DFT results

Compound & Space group & Case & lab value & Method & Remark & E$_{form}$ [eV/atom] \\
\hline
CuRh2O4 & Fd-3m & - & - & DFT-PBEsol & - & -0.72 \\
CoNiBr4 & C2/m & sheet, 1 layer & - & rev-vdW-DF2 & - & -0.48 \\
ZrPtSe$_2$Te$_2$ & Pm, #6 & sheet, 1-layer slab & - & PBE+D3(BJ) & - & -0.58 \\
Ge$_4$Si$_3$C & Cm, #8 & - & - & DFT (LDA) & doubtful: it includes the strain energy of another functional's geometry & 0.29 \\
Sn2Sb2Te5 & R3m & - & - & r²SCAN+rVV10 & - & -0.18 \\
ilmenite-type NiTiO$_3$ & - & - & formation enthalpy = -1201 kJ/mol (298 K) & DFT (r2SCAN) & not the ground state; doubtful: it includes the strain energy of another functional's geometry & -2.47 \\
Ni$_3$CuAl$_4$ & R$\bar{3}$m, #166 & - & - & MACE-MPA-0 (machine-learned potential) & - & -0.55 \\
Co$_2$GeSi & P2$_1$, #4 & - & - & TPSS & doubtful: it includes the strain energy of another functional's geometry & -0.44 \\
rhombohedral Bi$_2$Se$_3$ & - & - & formation enthalpy = -139.6 kJ/mol (powder, 298 K, EMF of concentration cells) & PET-MAD-S 1.6 (machine-learned potential) & doubtful: it includes the strain energy of another functional's geometry & -0.43 \\
Pd$_{12}$Zr$_2$GeSi$_3$ & P$\bar{6}$, #174 & - & - & DFT (r2SCAN) & - & -0.63 \\
AlVSe$_2$Te$_2$ & Pm, #6 & sheet, 1-layer slab & - & DFT (LDA) & doubtful: it includes the strain energy of another functional's geometry & -0.39 \\
La$_3$YAl$_8$ & P$\bar{4}$m2, #115 & - & - & PET-OMAD-S (machine-learned potential) & - & -0.46 \\
W$_2$MoGe$_6$ & C222, #21 & - & - & PET-MAD-S 1.6 (machine-learned potential) & - & 0.08 \\
Ge$_2$SbGaTe$_5$ & P3m1, #156 & - & - & DFT-PBE & doubtful: it includes the strain energy of another functional's geometry & -0.11 \\
Al7InN4P4 & Cm & - & - & DFT-PBE & - & -0.69 \\
NbAsI & Cm & - & - & DFT (r2SCAN) & doubtful: it includes the strain energy of another functional's geometry & -0.34 \\